Simulation summary

Calculations on MgCd2ZnTe4 [R3m] with DFT-r2SCAN yield a formation energy of -0.67 eV/atom.

Calculations on SnSTe [I212121] (-3% uniaxial strain along [100]) with DFT (LDA) (remark: doubtful: it relaxed to a cell whose proportions differ from the given one's by over 8%) yield an energy relative to the unstrained structure of 2.662 meV/atom and an applied uniaxial stress (σ > 0 for tension) of -0.895 GPa.

Calculations on RuIr4 [R-3m] with DFT-PBEsol yield a frequency of the lowest Γ-point optical mode (negative values denote imaginary frequencies) of 82.17 cm⁻¹.

With DFT-r2SCAN, we obtain for Au2ZnSiS4 [Pmn21] (remark: without LO-TO splitting) a highest phonon wavenumber at q = 0 (without LO–TO splitting) of 515 cm⁻¹.

With DFT-PBEsol, we obtain for BeCdPb2Bi4 [I-4] a V/N of 35.0 Å^3/atom.

Calculations on W2GaC [P63/mmc] with DFT-r2SCAN (remark: without LO-TO splitting) yield a highest phonon wavenumber at q = 0 (without LO–TO splitting) of 620 cm⁻¹.

With DFT-PBEsol, we obtain for Si2CGe [P3m1] a V/N of 15.1 Å^3/atom.

Calculations on SnSi3 [R-3m] (-1.5% biaxial strain in the (0001) plane) with DFT-r2SCAN yield an ε_⊥ (normal to the (0001) plane) of 0.636 %.

With GLLB-SC, we obtain for BaBi2ZrO6 [R-3] (at 3 GPa) a calculated energy band gap of 4.92 eV.

Calculations on Ni [Pm-3n] with EAM (force field) yield a V/N of 11.3 Å^3/atom. Measurements on Ni (Fm-3m) find a volume of 10.94 Å³/atom (293 K, diffraction).

Calculations on NiAs-type IrSb (+3.6% strain along the [1-100] axis, no transverse cell relaxation) with DFT-HSE06 (remark: without LO-TO splitting) yield a highest phonon wavenumber at q = 0 (without LO–TO splitting) of 181 cm⁻¹.

With DFT-r2SCAN, we obtain for AgGa2SbTe2 [I-4m2] (constrained to the AgGa2AsTe2 lattice) a frequency of the lowest Γ-point optical mode (negative values denote imaginary frequencies) of 22.84 cm⁻¹.

Calculations on AgInSn [R-3m] with PET-OMAD-S (machine-learned potential) yield a second-order elastic constant C11 of 67.75 GPa, a second-order elastic constant C12 of 55.51 GPa, a second-order elastic constant C13 of 47.28 GPa, a second-order elastic constant C33 of 63.95 GPa and a second-order elastic constant C44 of 3.45 GPa.

Calculations on Rh3PtAl4 [P4/mmm] with DFT-r2SCAN yield a calculated energy band gap of 0.00 eV.

With DFT (LDA), we obtain for BiSBr [P21/m] (+1.6% biaxial strain in the (100) plane) an energy relative to the unstrained structure of 1.627 meV/atom and a direction-averaged in-plane stress σ_ip (positive for tension) of 0.582 GPa.

With vdW-DF2, we obtain for In3AlP3Sb [Pmm2] (biaxially strained by +3% in the (100) plane) (remark: doubtful: the gap is so narrow that the bands may be crossed or inverted) a calculated energy band gap of 0.02 eV.

With DFT-r2SCAN, we obtain for MgSe [P42/mnm] (external pressure of 3 GPa) a V/N of 25.6 Å^3/atom.

Calculations on MgZn3Zr4Rh4 [I4mm] (uniaxial [001] strain of -0.8%) with DFT-r2SCAN yield an electronic density of states near the Fermi level (within about 0.4 eV) of 0.589 states/eV per atom, an energy relative to the unstrained structure of 0.425 meV/atom and an applied uniaxial stress (σ > 0 for tension) of -1.090 GPa.

With DD-RSH-CAM, we obtain for LiCaScF6 [P3] a calculated minimum direct band gap of 13.38 eV.

Calculations on Sn3PtO8 [Immm] with DFT-PBEsol yield a formation energy of -1.46 eV/atom.

Calculations on ZnSiAs2 [R3m] (biaxially strained by +2% in the (11-20) plane) with DFT-PBEsol (remark: without LO-TO splitting) yield a highest phonon wavenumber at q = 0 (without LO–TO splitting) of 411 cm⁻¹.

Calculations on LaIrGe2Si [I4mm] with MACE-MPA-0 (machine-learned potential) yield a frequency of the lowest Γ-point optical mode (negative values denote imaginary frequencies) of 87.98 cm⁻¹.

With DFT-HSE06, we obtain for ScKTe2 [P-421m] a V/N of 34.8 Å^3/atom.

Calculations on WCo [Pmma] (biaxially strained by +0.75% in the (001) plane) with TASK yield an electronic density of states near the Fermi level (within about 0.2 eV) of 0.805 states/eV per atom and an avg. Fermi velocity v_F of 4.055 10⁵ m/s.